First-principles data

Formula & Space group & Case & Theory & Remark & Result & experiment \\
\hline
ordered Zr$_{0.5}$Ti$_{0.5}$RuN$_2$ & Pmmm & - & PBEsol & - & electronic DOS in a window of about ±0.2 eV centered on the Fermi energy 0.740 states/eV per atom; spin polarisation near the Fermi level -11.61 %; largest atomic spin magnetic moment 0.277 Bohr magnetons & - \\
Hg$_3$As$_2$I$_2$ & C2/m & pressurized to 2 GPa & r²SCAN+D3(BJ) & - & cell parameter a 12.39 Å; unit cell dimension b 3.918 Å; cell length c 8.537 Å; ρ 8.185 g/cm³; mean NN distance 2.643 Å; minimum first-shell coordination distance d$_{min}$ of Hg 2.508 Å & - \\
MgZn$_2$SSe$_2$ & I$\bar{4}$m2 & under biaxial strain of +2% in the (100) plane & PET-OMAD-S (machine-learned potential) & - & atomic volume 23.0 Å³ per atom & - \\
Hf$_2$IrPd & Fm$\bar{3}$m & keeping the Hf$_2$MnPd lattice & PBEsol & - & electronic DOS in a window of about ±0.2 eV centered on the Fermi energy 0.734 states/eV per atom; mean magnitude of the group velocity on the Fermi surface 5.219 10⁵ m/s & - \\
Fe2Co3Sn & P-3m1 & on the lattice of Fe2Co3Ge & SevenNet-l3i5 (machine-learned potential) & - & lowest Γ-point phonon frequency excluding acoustic modes (imaginary reported as negative) 57.30 1/cm & - \\
CdAg$_2$TiS$_4$ & I$\bar{4}$ & - & RS-DDH+SOC & - & calculated minimum vertical band gap 2.506 eV & - \\
KAu2PSe4 & I222 & at 3 GPa & HSE06 & - & maximum first-shell P–neighbour separation r$_{max}$ 2.217 Å; volumetric strain -13.96 % & - \\
Mg$_2$HgO$_3$ & P4$_2$/mmc & - & PBEsol & - & atomic volume 16.9 Å³ per atom & - \\
ordered Ti$_{0.5}$Zr$_{1.5}$NbN$_3$ & P$\bar{6}$m2 & - & r²SCAN+SOC & - & ΔH$_f$ -1.65 eV atom⁻¹ & - \\
YPd2Al & P63/mmc & - & HSE06 & - & atomic volume 18.8 Å³ per atom & - \\
Sr2AgZn & Amm2 & - & PBEsol & without LO-TO splitting & highest phonon wavenumber at q = 0 (without LO–TO splitting) 138 1/cm & - \\
TaMoCN & Pmn2$_1$ & - & MACE-MPA-0 (machine-learned potential) & without LO-TO splitting & highest phonon wavenumber at q = 0 (without LO–TO splitting) 611 1/cm & - \\
In$_4$GaAlN$_6$ & P3m1 & - & PET-OMAD-S+D3(BJ) (machine-learned potential) & - & G$_{VRH}$ 59.45 GPa; VRH Young's modulus 157.8 GPa; c$_{11}$ 230.8 GPa; c$_{12}$ 112.5 GPa; c$_{13}$ 100.5 GPa; c$_{33}$ 283.5 GPa & - \\
AlGa3Se4F4 & P3m1 & on the lattice of AlGa3S4F4 & r²SCAN+D3(BJ) & - & lowest Γ-point phonon frequency excluding acoustic modes (imaginary reported as negative) 54.88 1/cm & - \\
Sc$_2$AsPO$_6$ & R3m & - & DSH & - & calculated minimum vertical band gap 6.488 eV & - \\
SnN2 & Pa-3 & - & r²SCAN & - & bulk modulus 212 GPa & bulk modulus = 219 GPa \\